DFT results

Within PBEsol, C15 HfV2 (Fd-3m) is found to have a lattice constant a of 7.217 Å, a mass density of 9.907 g cm⁻³, a mean nearest-neighbour distance of 2.699 Å, a minimum distance from V to its nearest neighbors of 2.552 Å and a maximum distance from V to its first-shell neighbors of 2.552 Å. When it is measured, a = 7.4 Å (C15 Laves, 298 K) and the density is 9.3 g/cm³ (Laves C15).
CsCl-type LiHg (uniaxial strain ∥ [110]: -1.5%) was studied in PET-OMat-S (machine-learned potential), where its volume equals 18.3 Å³ per atom. Measurements on unstrained LiHg (Pm-3m) find a volume of 17.76 Å³/atom (diffraction).
ZrWMo2S8 (Pmm2) (uniaxial strain ∥ [100]: -2%) was studied in PBE+D3(BJ) (remark: doubtful: the average over energy may be far from the value at the Fermi level itself, and can even change the other way), where its N(E) within ~0.4 eV of EF equals 0.298 states/eV per atom.
Within PBE, Li4MnF7 (F-43m) is found to have a max. atomic spin moment ms of 3.697 Bohr magnetons.
Within SevenNet-0+D3(BJ) (machine-learned potential), ordered Ga1.5Al0.5O3 (Cm) (at 8 GPa) is found to have a volume of 10.0 Å³ per atom.
Within PBE0@PBE, a freestanding sheet of TlI is found to have an electron affinity χ of 1.89 eV.
Cs2NaLaCl6 (P4/mmm) was studied in PBEsol, where its bulk modulus B equals 20 GPa.
Within PBEsol, Si2GeN4 (P1) (uniaxial strain ∥ [010]: +1%) is found to have an E(ε) − E(0) of 0.986 meV atom⁻¹ and a uniaxial tensile stress (negative in compression) of 2.848 GPa.
SiO2 (P6322) (+2.4% equibiaxial strain in (0001)) was studied in non-SCC DFTB (tight binding) (remark: without LO-TO splitting), where its ω_max(Γ) equals 1242 cm^-1. In experiments on unstrained SiO2 (P42/mnm), the highest zone-centre phonon is 966.2 cm⁻¹ (Raman).
ordered Na0.5Li0.5NbO3 (R3) was studied in PBEsol (remark: without LO-TO splitting), where its ω_max(Γ) equals 893 cm^-1.
Within PBE, Ga2PAs (P3m1) is found to have a CBM effective mass of 0.10 mₑ.
W2Se3Te (P3m1) (P3m1 order with 24% unlike pairs) was studied in PBE+D3(BJ), where its lattice constant a equals 3.333 Å, its lattice constant c equals 13.03 Å, its mass density equals 9.700 g cm⁻³ and its mean nearest-neighbour distance equals 2.570 Å.